According to r2SCAN, Ga substituting for Si in GeSiO4 (I-4) (under +2.25% of biaxial strain in the (001) plane, 1 in 4) has a calculated widest gap in the density of states around EF of 4.636 eV and a calculated gap between the highest occupied and lowest unoccupied levels of 0.000 eV.
At the HSE06@PBE level, Te on the S site in Cd₄Se₃S (#215) (1 in 4) shows a calculated widest gap in the density of states around EF of 1.289 eV and a calculated gap between the highest occupied and lowest unoccupied levels of 1.289 eV.
At the HSE06@PBE level, a neutral Ge antisite on the Si site (site 4 of 13) in GeSi₁₃ (#8) (42-atom cell) shows a calculated widest gap in the density of states around EF of 1.142 eV and a calculated gap between the highest occupied and lowest unoccupied levels of 1.142 eV.
According to PBE0, Y substituting for Zr in HfZrO4 (I41/a) (1 in 4) (remark: doubtful: the moment doesn't fit the electron count, so bands are partly filled on this k-mesh) has a calculated widest gap in the density of states around EF of 5.572 eV, a calculated gap between the highest occupied and lowest unoccupied levels of 0.000 eV, a total spin moment ms of the cell of 0.750 μ_B and a maximum local spin moment of 0.107 μ_B.
According to B3LYP, Sn on the Ti site in Ti₃MnO₈ (#186) (1 in 6) has a calculated widest gap in the density of states around EF of 3.833 eV, a calculated gap between the highest occupied and lowest unoccupied levels of 3.833 eV, a total spin moment ms of the cell of 6 μ_B and a maximum local spin moment of 2.975 μ_B.
At the PBE level, Tl on the Rb site (site 3 of 3) in Rb₂Zr₃OF₁₂ (#166) (1 in 4) shows a calculated widest gap in the density of states around EF of 5.296 eV and a calculated gap between the highest occupied and lowest unoccupied levels of 5.296 eV.
At the HSE06@PBE level, the neutral O vacancy (site 1 of 2) in HfZrSi₂O₈ (#119) (36-atom cell) shows a calculated widest gap in the density of states around EF of 4.034 eV and a calculated gap between the highest occupied and lowest unoccupied levels of 4.034 eV.
At the LDA level, a neutral Cu interstitial in GaAl4P5 (Cm) (30-atom cell) shows a calculated widest gap in the density of states around EF of 1.316 eV and a calculated gap between the highest occupied and lowest unoccupied levels of 0.000 eV.
At the HSE06@PBE level, Rb₃TaO₈ (#121) shows a calculated widest gap in the density of states around EF of 5.464 eV and a calculated gap between the highest occupied and lowest unoccupied levels of 5.464 eV.
At the PBEsol0 level, Al5P2As3 (R3m) shows a calculated widest gap in the density of states around EF of 2.630 eV and a calculated gap between the highest occupied and lowest unoccupied levels of 2.630 eV.
At the PBE level, a neutral Se vacancy (next to 2 Bi and 1 Sb) in a sheet of BiSbSe2Te (20-atom cell) (remark: doubtful: the k-points may have missed a band edge, or a crossing of bands) shows a calculated widest gap in the density of states around EF of 0.443 eV.
At the GFN1-xTB (tight binding) level, a neutral Ge-on-Si antisite (site 4 of 8) in Ge3Si4 (P1) (28-atom cell) shows a calculated widest gap in the density of states around EF of 0.291 eV and a calculated gap between the highest occupied and lowest unoccupied levels of 0.291 eV.
At the PBE0@PBE level, the neutral Al vacancy (site 2 of 3) in LuAl₃O₆ (#146) (40-atom cell) shows a calculated widest gap in the density of states around EF of 5.906 eV, a calculated gap between the highest occupied and lowest unoccupied levels of 1.863 eV, a total spin moment ms of the cell of 3 μ_B and a maximum local spin moment of 0.252 μ_B.
At the optB88-vdW level, a neutral Sb-on-Sc antisite in a sheet of ScSbSeTe2 (35-atom cell) shows a calculated widest gap in the density of states around EF of 1.161 eV and a calculated gap between the highest occupied and lowest unoccupied levels of 1.161 eV.
At the HSE06@PBE level, Si on the As site in proustite silver thioarsenite (25% Si) shows a calculated widest gap in the density of states around EF of 1.022 eV, a calculated gap between the highest occupied and lowest unoccupied levels of 1.022 eV, a total spin moment ms of the cell of 1 μ_B and a maximum local spin moment of 0.214 μ_B. In the lab, undoped Ag3AsS3 (R3c) shows a band gap of 2.0 eV (approximate).
According to HSE06, Ge₅Si₃ (#156) has a calculated widest gap in the density of states around EF of 0.898 eV and a calculated gap between the highest occupied and lowest unoccupied levels of 0.898 eV.
According to PBE+D3(BJ), MgZn₃O₄ (#6) has a calculated widest gap in the density of states around EF of 1.330 eV and a calculated gap between the highest occupied and lowest unoccupied levels of 1.330 eV. As measured, Mg0.25Zn0.75O (alloy, wurtzite, P63mc) has a band gap of 3.8 eV (film, 300 K, optical absorption).
According to PBE+D3(BJ), Cd on the Ga site (next to 1 Ga and 3 S) in Ga₂SeS (#160) (7.14% Cd) has a calculated widest gap in the density of states around EF of 0.870 eV and a calculated gap between the highest occupied and lowest unoccupied levels of 0.000 eV.
According to optB86b-vdW, neutral interstitial W in W₂Mo₂S₅Se₃ (#156) (48-atom cell) (remark: doubtful: the cells may differ in a second way, such as a distortion that only some of them made, so their differences needn't come from the stated change) has a calculated widest gap in the density of states around EF of 0.239 eV.
At the HSE06 level, P substituting for O in Cu2O (Pn-3m) (1 in 8) (remark: doubtful) shows a calculated widest gap in the density of states around EF of 1.602 eV and a total spin moment ms of the cell of 0.999 μ_B. Experiment gives undoped Cu2O (Pn-3m) a band gap of 2.0 eV (0 K).
At the r2SCAN level, the neutral O vacancy in α-cristobalite silica (24-atom cell) shows a calculated widest gap in the density of states around EF of 6.053 eV and a calculated gap between the highest occupied and lowest unoccupied levels of 6.053 eV. Experiment gives undoped SiO2 (phase not stated) a band gap of 9.0 eV (300 K).
According to HSE06, Ag on the Zn site in Mg₃ZnO₄ (#221) (1 in 4) has a calculated widest gap in the density of states around EF of 2.934 eV and a calculated gap between the highest occupied and lowest unoccupied levels of 0.000 eV.
At the WC level, neutral Li in an interstitial position in Ge₂SiN₄ (#122) (28-atom cell) shows a calculated widest gap in the density of states around EF of 2.248 eV and a calculated gap between the highest occupied and lowest unoccupied levels of 0.000 eV.
According to HSE06, pyrochlore silver antimonate has a calculated widest gap in the density of states around EF of 2.053 eV and a calculated gap between the highest occupied and lowest unoccupied levels of 2.053 eV. Measurements on it find a band gap of 2.3 eV (powder, spectroscopic ellipsometry).
At the PBE level, P on the Te site in Cd₂SeTe (#160) (under -2.4% of biaxial strain in the (0001) plane ({111} on the underlying cubic axes), 1 in 7) shows a calculated widest gap in the density of states around EF of 0.445 eV and a calculated gap between the highest occupied and lowest unoccupied levels of 0.000 eV.
According to LDA, neutral H in an interstitial position in molybdenum sulfide selenide (MoSeS) (#164) (under +3.6% of biaxial strain in the (0001) plane (on the ordered crystal's own axes), 24-atom cell) has a calculated widest gap in the density of states around EF of 0.233 eV and a calculated gap between the highest occupied and lowest unoccupied levels of 0.000 eV. In experiments on MoSeS (P3m1), the optical gap is 1.68 eV (film, 1 layer, photoluminescence).
According to HSE06, a neutral O vacancy (next to 3 Si) in SnSi3O8 (Cmmm) (24-atom cell) has a calculated widest gap in the density of states around EF of 3.354 eV and a calculated gap between the highest occupied and lowest unoccupied levels of 3.354 eV.
At the r2SCAN0 level, the neutral N vacancy (site 3 of 6) in ScGa₂Al₃N₆ (#8) (36-atom cell) shows a calculated widest gap in the density of states around EF of 1.659 eV, a calculated gap between the highest occupied and lowest unoccupied levels of 1.473 eV, a total spin moment ms of the cell of 1 μ_B and a maximum local spin moment of 0.133 μ_B.
At the HSE03 level, P on the O site in Sr₂TiGeO₆ (#225) (1 in 24) shows a calculated widest gap in the density of states around EF of 2.026 eV, a calculated gap between the highest occupied and lowest unoccupied levels of 0.000 eV, a total spin moment ms of the cell of 1 μ_B and a maximum local spin moment of 0.290 μ_B.
According to HSE06@PBE, Al₅BN₆ (#146) has a calculated widest gap in the density of states around EF of 5.872 eV and a calculated gap between the highest occupied and lowest unoccupied levels of 5.872 eV.
At the B3LYP level, In on the Al site (site 4 of 5) in GaAl₅As₆ (#156) (1 in 15) shows a calculated widest gap in the density of states around EF of 2.225 eV and a calculated gap between the highest occupied and lowest unoccupied levels of 2.225 eV.
At the r2SCAN+rVV10 level, NaCdSb (#62) shows a calculated widest gap in the density of states around EF of 0.389 eV and a calculated gap between the highest occupied and lowest unoccupied levels of 0.389 eV.